Computed values

| Formula | Space group | Case | Method | Remark | Result | experiment |
|---|---|---|---|---|---|---|
| monoclinic GeSi5 | P2/m | at 2 GPa | PBEsol | - | lattice constant a 6.649 Å; lattice constant b 3.844 Å; lattice constant c 9.401 Å; density 2.945 g/cm³; mean distance to the nearest neighbour 2.341 Å; shortest distance from Ge to its first shell of neighbours 2.368 Å | - |
| rhombohedral CsPt2Se3 | R-3m | at 4 GPa | PBE | - | lattice constant a 7.398 Å; lattice constant c 19.99 Å; density 7.993 g/cm³; mean distance to the nearest neighbour 2.623 Å; shortest distance from Pt to its first shell of neighbours 2.453 Å; longest distance from Pt to its first shell of neighbours 2.532 Å | - |
| hexagonal tungsten trisulfide (WS3) | P6/mmm | - | PET-OMAD-S (machine-learned potential) | - | volume 27.0 Å³/atom | - |
| orthorhombic boron thiophosphate (BPS4) | I222 | (001)-plane biaxial strain: +3.6% | r²SCAN+D3(BJ) | - | lattice constant a 5.421 Å; lattice constant b 5.801 Å; lattice constant c 8.495 Å; density 2.114 g/cm³; mean distance to the nearest neighbour 1.967 Å; shortest distance from P to its first shell of neighbours 2.057 Å | BPS4 (I222): a = 5.25, b = 5.6, c = 9.04 Å (diffraction, on the paper's own axes); unstrained BPS4 (α, orthorhombic, I222): density = 1.98 g/cm³ (experimental, not X-ray) |
| monoclinic Mg3CdZn2Te6 | Pm | - | SevenNet-0 (machine-learned potential) | - | shear modulus (Hill average) 11.67 GPa; Young's modulus (Hill average) 31.62 GPa; Poisson's ratio (Hill average) 0.354; longitudinal speed of sound in a polycrystal 3.381 km/s; transverse speed of sound in a polycrystal 1.605 km/s; elastic Debye temperature 167.6 K | - |
| orthorhombic ordered CoGe0.5Si0.5 | Pmn21 | keeping the Pt2GeSi lattice | PBEsol | - | computed band gap 0.00 eV | - |
| orthorhombic K2Sr8Si3S5 | Fmm2 | at 1 GPa | r2SCAN | - | longest distance from Sr to its first shell of neighbours 3.160 Å; change in volume -3.809 % | - |
| molybdenum ditelluride (MoTe2) | - | atomically thin sheet | MS2 | - | ionization energy 5.01 eV | - |
| Si7C | P3m1 | - | PET-MAD-S 1.6 (machine-learned potential) | - | volume 17.6 Å³/atom | - |
| orthorhombic GePbCSn | Pmm2 | - | PET-MAD-S 1.6 (machine-learned potential) | doubtful: it relaxed to a cell whose proportions differ from the given one's by over 8% | bulk modulus 66 GPa | - |
| MgPbSn | Fmmm | - | MACE-MPA-0 (machine-learned potential) | - | volume 26.9 Å³/atom | - |
| tetragonal FePtNi6 | P4/mmm | +4.5% (001) biaxial strain, out-of-plane dimension fixed | PBEsol | - | net moment 0.88 μB/atom | - |
| fluorite cadmium fluoride | - | (001)-plane biaxial strain: -2.4% | WC | - | computed smallest direct gap 3.398 eV | unstrained CdF2 (Fm-3m): smallest direct gap = 8.7 eV |
| orthorhombic vanadium monoselenide (VSe) | Cmcm | - | PBEsol | - | energy of formation -0.60 eV/atom | - |
| Au3CdSn | P3m1 | +1.2% shear strain between [11-20] and [0001] | PBEsol | doubtful | shortest distance from Sn to its first shell of neighbours 2.761 Å | - |
| tetragonal FeCo2Ni | P4/mmm | (100)-plane biaxial strain: +0.5% | PBEsol | - | lattice constant c 3.521 Å; density 9.100 g/cm³; mean distance to the nearest neighbour 2.454 Å; shortest distance from Co to its first shell of neighbours 2.454 Å; longest distance from Co to its first shell of neighbours 2.479 Å; strain normal to the (100) plane -0.630 % | - |
| rhombohedral BiSbSe2Te | R3m | (0001)-plane biaxial strain: -0.75% | LDA | - | energy relative to the unstrained cell 0.872 meV/atom; mean in-plane stress, positive in tension -0.662 GPa | - |
| 1T-niobium diselenide | P-3m1 | (0001)-plane biaxial strain: -3% | r²SCAN+rVV10 | - | volume 21.1 Å³/atom | unstrained NbSe2 (P-6m2): volume = 22.24 Å³/atom (diffraction) |
| trigonal GeSi2 | P3m1 | - | PBE | - | volume 21.5 Å³/atom | - |
| orthorhombic TiSi2O6 | C222 | (100)-plane biaxial strain: +1.2% | LDA | - | longest distance from O to its first shell of neighbours 1.796 Å; strain normal to the (100) plane -1.260 % | - |
| CoNi3Si8 | C2/m | +1% uniaxial strain along [010] | PBEsol | - | density of states within about 0.4 eV of the Fermi level 0.194 states/eV per atom; energy relative to the unstrained cell 0.670 meV/atom; uniaxial stress, positive in tension 1.941 GPa | - |
| Ba2SnTiO6 | P4mm | - | PBEsol | - | computed smallest direct gap 2.780 eV | - |
| monoclinic ordered Ge0.25Si0.75O2 | C2 | - | PBE | - | energy of formation -2.41 eV/atom | - |
| hexagonal TiSiC2 | P63mc | - | PBE | - | lattice constant a 3.197 Å; lattice constant c 10.73 Å; density 3.495 g/cm³; mean distance to the nearest neighbour 1.943 Å | - |